Fe3Ni (R-3m, rhombohedral) by MACE-MPA-0 (machine-learned potential) => C44 66.53 GPa, VRH Poisson's ratio 0.323, polycrystalline longitudinal elastic wave velocity vl 5.964 km/s, speed of sound (shear waves, polycrystal) 3.053 km/s, Debye temperature derived from elastic moduli 448.3 K
B2 iron monoaluminide, +2% [110] uniaxial strain by PBEsol => average volume per atom 11.6 A^3/atom; vs experimental value: unstrained FeAl (Pm-3m): volume 12.32 Å³/atom (diffraction)